First-principles data

Task: estimate the PBEsol result for orthorhombic GaInAl2AsSb3 (Amm2) (in the Al2InGaPSb3 lattice) (remark: without LO-TO splitting).
Answer: top optical phonon 333 cm-1

Q: What does HSE06 give for monoclinic Al2Ga3As3P2 (Cm) (shear strain of +0.75% between the [001] and [010] directions) (remark: without LO-TO splitting)?
A: The top optical phonon is 435 cm-1.

Task: estimate the PBEsol result for monoclinic Pt2P3N (P2_1) (ε_[010] = -4.5%, uniaxial) (remark: without LO-TO splitting).
Answer: top optical phonon 713 cm-1

Q: What does GFN1-xTB (tight binding) give for ZrS3 (P21/m) (+2% uniaxial strain along [100], other dimensions held) (remark: doubtful: it relaxed to a cell whose proportions differ from the given one's by over 8%; without LO-TO splitting)?
A: The top optical phonon is 495 cm-1.
As measured, unstrained ZrS3 (P21/m) has a highest zone-centre phonon of 527 cm⁻¹ (298 K, Ag mode, Raman).

Q: What does PBEsol give for Ti2GaC (R3m) (remark: without LO-TO splitting)?
A: The top optical phonon is 668 cm-1.

Q: What does MACE-MPA-0 (machine-learned potential) give for rhombohedral Ag3Na3Sb2 (R-3m) (ε_[0001] = +2%, uniaxial) (remark: without LO-TO splitting)?
A: The top optical phonon is 193 cm-1.

Task: estimate the r²SCAN result for cubic AlSr3O (Pm-3m) (in the Sr3InO lattice) (remark: without LO-TO splitting).
Answer: top optical phonon 229 cm-1

Q: What does MACE-MPA-0 (machine-learned potential) give for cubic CuNi7 (Fm-3m) (in the Ni7Ag lattice) (remark: without LO-TO splitting)?
A: The top optical phonon is 244 cm-1.

Task: estimate the PBEsol result for rhombohedral ZnCd3STe3 (R3m) (remark: without LO-TO splitting).
Answer: top optical phonon 268 cm-1

Task: estimate the r²SCAN+D3(BJ) result for tetragonal potassium hydrogen difluoride (remark: without LO-TO splitting).
Answer: top optical phonon 1381 cm-1
In the lab, it shows a highest zone-centre phonon of 1450 cm⁻¹ (infrared absorption between 90 and 293 K).

Task: estimate the SevenNet-l3i5 (machine-learned potential) result for LaScIn2O6 (R-3) (on the lattice of LaAlIn2O6) (remark: without LO-TO splitting).
Answer: top optical phonon 621 cm-1

Task: estimate the r²SCAN result for tetragonal Ag8W (I4/mmm) (remark: without LO-TO splitting).
Answer: top optical phonon 155 cm-1